* zinc sulfide (ZnS) [#156], -1.5% equibiaxial strain in (10-10): Stillinger-Weber (force field) (remark: without LO-TO splitting) highest zone-center phonon 479 cm⁻¹; vs expt.: unstrained ZnS (F-43m): highest zone-centre phonon 278 cm⁻¹ (at 16 K, by Raman scattering)
* AlKSe2 [#166]: PET-OMat-S (machine-learned potential) volume 25 Å³ per atom
* RuAl2 [Fddd]: MACE-MPA-0 (machine-learned potential) (remark: without LO-TO splitting) highest zone-center phonon 377 cm⁻¹
* CdGeK2S4 [#82]: GGA-PBEsol (remark: without LO-TO splitting) highest zone-center phonon 379 cm⁻¹
* full-Heusler AlCo2Mn, +1.6% equibiaxial strain in (001): HSE06 hybrid DFT (remark: doubtful) energy relative to the unstrained cell 2.209 meV/atom, mean in-plane stress, positive in tension 2.302 GPa
* As4CaPd2 [#139]: PBEsol+DMFT largest lasting moment of a d shell in the paramagnet 0.023 μB, largest instantaneous moment of a d shell 0.704 μB, mass enhancement of the quasiparticles 1.019
* GdMn3Ti2 [#123]: r2SCAN meta-GGA (remark: not the ground state; doubtful) calculated band gap 0.0 eV
* ordered Ge0.375Si0.625 [#160]: GGA-PBEsol calculated band gap 0.4 eV
* IrMnNiPt [#47], cell parameters taken from VNiIrPt: GGA-PBEsol lowest optical phonon at the zone centre (negative if imaginary) 117.2 cm⁻¹
* CrAg8 [I4/mmm]: PBEsol+DMFT largest lasting moment of a d shell in the paramagnet 4.605 μB, largest instantaneous moment of a d shell 4.651 μB
* InPdTi [#63]: HSE06 hybrid DFT magnetic moment 0.3 μB per atom
* ordered In0.2Al0.8P0.2As0.8 [#160], +1.5% axial strain along [0001] at fixed cross-section: GGA-PBEsol (remark: doubtful) mean electronic relative permittivity 10.17, long-wavelength refractive index (mean over directions) 3.189
* Rb4KH5 [R-3m], -1% biaxial strain in the (0001) plane: BEEF-vdW energy relative to the unstrained cell 0.554 meV/atom, mean in-plane stress, positive in tension -0.262 GPa
* CdMg2S2Se [R3m]: HSE06 hybrid DFT electron effective mass 0.21 electron masses
* I3KSr [#63], at a pressure of 8 GPa: GGA-PBEsol (remark: without LO-TO splitting) highest zone-center phonon 194 cm⁻¹
* gamma-germanium nitride: r2SCAN meta-GGA density 6.542 g/cm³, mean distance to the nearest neighbour 1.923 Å, lattice constant a 8.224 Å, shortest distance from Ge to another atom 1.896 Å; vs expt.: density 6.57 g/cm³ (γ, spinel), a = 8.213 Å (γ, spinel)
* Al6Hf2Zn3Zr [#12]: r2SCAN meta-GGA density 6.776 g/cm³, mean distance to the nearest neighbour 2.841 Å, lattice constant a 9.849 Å, lattice constant b 5.737 Å, lattice constant c 6.993 Å, β of the conventional cell 90.69 °
* Br6Fr2KY [#225]: GGA-PBEsol shear modulus (Hill average) 4.86 GPa, Young's modulus (Hill average) 13.18 GPa, elastic constant C11 37.15 GPa, elastic constant C12 4.36 GPa, elastic constant C44 1.46 GPa
* PbTi2Zn [#123]: HSE06 hybrid DFT density of states within about 0.2 eV of the Fermi level 0.472 states/eV per atom, mean Fermi velocity 5.527 10⁵ m/s, shear modulus (Hill average) 67.38 GPa, Young's modulus (Hill average) 167.5 GPa, elastic constant C11 170.7 GPa, elastic constant C12 80.66 GPa
* CsCuF6Fr2 [#225]: HSE06 hybrid DFT formation energy -2.4 eV per atom
* ordered In0.25Ga0.5Al0.25P0.75Sb0.25 [#8]: GFN1-xTB (tight binding) shear modulus (Hill average) 28.10 GPa, Young's modulus (Hill average) 73.92 GPa, highest zone-centre vibration of the computed cell 389.6 cm⁻¹, Poisson's ratio (Hill average) 0.315, Vickers hardness (empirical estimate) 4.243 GPa, longitudinal speed of sound in a polycrystal 4.912 km/s
* WTa2Mo3 [Cmm2]: HSE12s volume 16 Å³ per atom
* CuGa3P2Te2 [#115]: PET-OMat-S+D3(BJ) (machine-learned potential) elastic constant C44 44.51 GPa, Poisson's ratio (Hill average) 0.287, longitudinal speed of sound in a polycrystal 4.596 km/s, transverse speed of sound in a polycrystal 2.513 km/s, elastic Debye temperature 291.9 K
* AsLaO3 [#160]: r2SCAN meta-GGA formation energy -2.6 eV per atom